| formula | space group | system | theory | remark | result | expt. |
|---|---|---|---|---|---|---|
| Ba3Cr2S6 (barium chromium sulfide) | R-3c, rhombohedral | substitutional La on the Ba site, on 1 of 12 sublattice sites | r2SCAN meta-GGA | not the ground state | calculated largest energy gap near the Fermi level 0.473 eV; calculated HOMO-LUMO energy gap ΔE_HL 0.473 eV | - |
| ordered ZnS0.25Se0.75 | P-4m2, tetragonal | substitutional Te on the Se site (site 2 of 2), on 1 of 12 sublattice sites | GW (G0W0@r2SCAN) | - | calculated largest energy gap near the Fermi level 2.464 eV; calculated HOMO-LUMO energy gap ΔE_HL 2.464 eV | - |
| tetragonal SrTiO3 | I4/mcm | - | optB88-vdW | - | calculated largest energy gap near the Fermi level 1.914 eV; calculated HOMO-LUMO energy gap ΔE_HL 1.914 eV | band gap = 3.26 eV (perovskite, single crystal, 3 K, optical absorption) |
| Zn2SnSiN4 | Pmn21 | Ge substituting for Si, 1 in 4 | HSE06 hybrid DFT | - | calculated largest energy gap near the Fermi level 2.463 eV; calculated HOMO-LUMO energy gap ΔE_HL 2.463 eV | - |
| Ca2HgBr6 (calcium mercury bromide) | C2/m, monoclinic | neutral Hg-on-Ca antisite, 27 atoms/cell | HSE06+D3(BJ) | - | calculated largest energy gap near the Fermi level 2.953 eV; calculated HOMO-LUMO energy gap ΔE_HL 2.953 eV | - |
| FrAu2As (francium gold arsenide) | P21/m, monoclinic | substitutional Sn on the As site, on 1 of 8 sublattice sites | HSE06 hybrid DFT | doubtful: this method may have relaxed the cell to another structure than the given one | calculated largest energy gap near the Fermi level 0.936 eV | - |
| BiSb5SeTe8 | P1, triclinic | - | GW (G0W0@r2SCAN) | - | calculated largest energy gap near the Fermi level 0.517 eV; calculated HOMO-LUMO energy gap ΔE_HL 0.517 eV | - |
| ordered Ba0.5Ca0.5O | Pnma, orthorhombic | substitutional Sc on the Ba site, on 1 of 8 sublattice sites | PBE0 | - | calculated largest energy gap near the Fermi level 3.652 eV; calculated HOMO-LUMO energy gap ΔE_HL 1.126 eV; total spin moment m_s of the cell 1 Bohr magnetons; maximum site-projected spin moment 0.064 Bohr magnetons | - |
| BaMgPF | P4/nmm | neutral Mg vacancy, 64-atom cell | B3PW91 | - | calculated largest energy gap near the Fermi level 2.001 eV; total spin moment m_s of the cell 2 Bohr magnetons; maximum site-projected spin moment 0.159 Bohr magnetons | - |
| Sc2Mg3SiO8 | Cm, monoclinic | neutral vacant Mg site (site 2 of 3), 28 atoms/cell | HSE06 hybrid DFT | - | calculated largest energy gap near the Fermi level 3.423 eV; calculated HOMO-LUMO energy gap ΔE_HL 1.744 eV; total spin moment m_s of the cell 2 Bohr magnetons; maximum site-projected spin moment 0.802 Bohr magnetons | - |
| thorium nitride iodide | - | substitutional Br on the I site in a sheet, 12.5% Br substitution | HISS+SOC | - | calculated largest energy gap near the Fermi level 4.262 eV; calculated HOMO-LUMO energy gap ΔE_HL 4.262 eV | - |
| Cd4SSeTe2 | Amm2, orthorhombic | - | DD-r2SCANH | - | calculated largest energy gap near the Fermi level 1.600 eV; calculated HOMO-LUMO energy gap ΔE_HL 1.600 eV | - |
| KCuHfS3 (potassium copper hafnium sulfide) | Cmcm, orthorhombic | - | DD-RSH-CAM | - | calculated largest energy gap near the Fermi level 2.104 eV; calculated HOMO-LUMO energy gap ΔE_HL 2.104 eV | band gap = 1.7 eV (powder, diffuse reflectance) |
| Mg2MnO3 (magnesium manganese oxide) | Immm, orthorhombic | - | HSE06 hybrid DFT | - | calculated largest energy gap near the Fermi level 3.817 eV; calculated HOMO-LUMO energy gap ΔE_HL 3.817 eV; maximum site-projected spin moment 4.364 Bohr magnetons | - |
| Ga2SSe2 | Cc, monoclinic | - | B3LYP | - | calculated largest energy gap near the Fermi level 2.826 eV; calculated HOMO-LUMO energy gap ΔE_HL 2.826 eV | - |
| CrVO4-type PVO4 | Cmcm | - | HSE06 hybrid DFT | not the ground state | calculated largest energy gap near the Fermi level 2.891 eV; calculated HOMO-LUMO energy gap ΔE_HL 2.891 eV; maximum site-projected spin moment 1.648 Bohr magnetons | ordered moment = 0.8 μB (for V, 2 K, neutron powder diffraction) |
| famatinite-type In0.25Ga0.75N | - | - | HSE12s | - | calculated largest energy gap near the Fermi level 2.345 eV; calculated HOMO-LUMO energy gap ΔE_HL 2.345 eV | In0.25Ga0.75N (alloy, P63mc): band gap = 2.55 eV (film, 105 nm, 295 K, optical transmission) |
| Ga5N2As2Sb | R3m, rhombohedral | substitutional Si on the As site (site 1 of 2), on 1 of 8 sublattice sites | r2SCAN0 | doubtful | calculated largest energy gap near the Fermi level 0.207 eV; calculated HOMO-LUMO energy gap ΔE_HL 0.000 eV; total spin moment m_s of the cell 0.250 Bohr magnetons; maximum site-projected spin moment 0.048 Bohr magnetons | - |
| CoCsC4O4 | I-4, tetragonal | substitutional N on the O site, on 1 of 16 sublattice sites | HISS | doubtful | calculated largest energy gap near the Fermi level 3.302 eV | - |
| Eu2H3Cl | P-3m1, trigonal | substitutional Se on the Cl site, on 1 of 4 sublattice sites | HSE06 hybrid DFT | - | calculated largest energy gap near the Fermi level 0.938 eV; calculated HOMO-LUMO energy gap ΔE_HL 0.286 eV; total spin moment m_s of the cell 55 Bohr magnetons; maximum site-projected spin moment 6.789 Bohr magnetons | - |
| B7P4AsSb2 | Cm, monoclinic | - | HSE06 hybrid DFT | - | calculated largest energy gap near the Fermi level 1.358 eV; calculated HOMO-LUMO energy gap ΔE_HL 1.358 eV | - |
| strontium tin oxide | R-3c, rhombohedral | substitutional Si on the Sn site, on 1 of 8 sublattice sites | GW (G0W0@r2SCAN) | - | calculated largest energy gap near the Fermi level 3.809 eV; calculated HOMO-LUMO energy gap ΔE_HL 3.809 eV | undoped SrSnO3 (Pnma): band gap = 3.93 eV |
| KTaO3 | Cmmm | - | M05-2X | - | calculated largest energy gap near the Fermi level 6.847 eV; calculated HOMO-LUMO energy gap ΔE_HL 6.847 eV | KTaO3 (perovskite, Pm-3m): band gap = 3.5 eV (approximate) |
| Ge3Si2 | Imm2 | Al substituting for Si (site 2 of 4), 1 in 20 | HSE06 hybrid DFT | doubtful: the k-mesh, or the interpolation on it, may be too coarse | calculated largest energy gap near the Fermi level 0.749 eV | Si0.4Ge0.6 (alloy, amorphous): optical gap = 1.53 eV (film, hydrogenated (about 10 at.% H), E04 gap (absorption 10^4 cm-1), photothermal deflection spectroscopy) |
| Ba2GeP2 | P21/c, monoclinic | - | HSE06 hybrid DFT | - | calculated largest energy gap near the Fermi level 0.945 eV; calculated HOMO-LUMO energy gap ΔE_HL 0.945 eV | - |
| CaMg2Ti2O7 (calcium magnesium titanium oxide) | Imm2, orthorhombic | neutral Ti self-interstitial, 24 atoms/cell | HSE06 hybrid DFT | doubtful: the moment doesn't fit the electron count, so bands are partly filled on this k-mesh | calculated largest energy gap near the Fermi level 2.653 eV; calculated HOMO-LUMO energy gap ΔE_HL 0.000 eV; total spin moment m_s of the cell 3 Bohr magnetons; maximum site-projected spin moment 0.784 Bohr magnetons | - |
| Ga7P2As4Sb | Cm | - | HSEsol | - | calculated largest energy gap near the Fermi level 0.359 eV; calculated HOMO-LUMO energy gap ΔE_HL 0.359 eV | - |
| dizinc titanate | P4322, tetragonal | substitutional Cu on the Zn site (6-fold site), on 1 of 8 sublattice sites | HSE06 hybrid DFT | - | calculated largest energy gap near the Fermi level 3.665 eV; calculated HOMO-LUMO energy gap ΔE_HL 3.665 eV; total spin moment m_s of the cell 1 Bohr magnetons; maximum site-projected spin moment 0.758 Bohr magnetons | undoped Zn2TiO4 (cubic inverse spinel, Fd-3m): optical gap = 3.56 eV (direct Tauc plot, phase assigned within multiphase powder, diffuse reflectance Tauc plot) |
| ordered Cd0.25Hg0.75Se | I-42m, tetragonal | - | r2SCAN0 | - | calculated largest energy gap near the Fermi level 0.968 eV; calculated HOMO-LUMO energy gap ΔE_HL 0.968 eV | - |
| Zn2CdSe2Te | P3m1, trigonal | - | DFT-LDA | - | calculated largest energy gap near the Fermi level 0.478 eV; calculated HOMO-LUMO energy gap ΔE_HL 0.478 eV | - |
| ordered CdS0.5Se0.5 | R3m, rhombohedral | - | LC-ωPBE | - | calculated largest energy gap near the Fermi level 6.214 eV; calculated HOMO-LUMO energy gap ΔE_HL 6.214 eV | - |
| Pt2SSe2Te | P21 | - | revPBE0 | - | calculated largest energy gap near the Fermi level 2.479 eV; calculated HOMO-LUMO energy gap ΔE_HL 2.479 eV | - |